We ran PBE on orthorhombic SiO2 (Ima2) (ε_biax = +1.6% in the (001) plane, all other strains zero) (remark: doubtful) and found that its hole mass (harmonic mean over directions) is 4.856 m_e.

We ran SevenNet-0+D3(BJ) (machine-learned potential) on rhombohedral lithium bismuth oxide LiBiO3 (R-3c) and found that its bulk modulus is 102 GPa.

We ran GW (G0W0 from PBE) on gamma-GaSe (R3m) ((0001) biaxial strain, ε = +1.5%) and found that its calculated band gap is 1.29 eV. In the lab, unstrained GaSe (R3m) shows a band gap of 2.0 eV.

When tetragonal rubidium magnesium scandium nitride RbMgScN2 (P-4m2) is calculated with MACE-MPA-0 (machine-learned potential), the lowest optical phonon at the zone centre (negative if imaginary) is 20.06 cm⁻¹.

When VMoTe4 (P-6m2) (on the lattice of WMoTe4) is calculated with r²SCAN+rVV10, the net moment is 0.17 μB per atom.

When a sheet of cadmium lead oxide CdPbO2 (+1% in-plane biaxial strain) is calculated with rev-vdW-DF2, the electron affinity is 2.71 eV.

We ran MACE-MPA-0+D3(BJ) (machine-learned potential) on monoclinic magnesium zinc oxide MgZnO2 (Pm) ((001) biaxial strain, ε = -1.5%) and found that its volume is 11.8 Å³ per atom.

When trigonal lanthanum lutetium aluminum oxide La2LuAl3O9 (P-3m1) is calculated with r²SCAN, the density is 7.142 g/cm³, the mean distance to the nearest neighbour is 2.020 Å, the lattice constant a is 5.300 Å, the lattice constant c is 6.477 Å and the mean distance from the Lu site to its 12 nearest neighbours is 2.626 Å.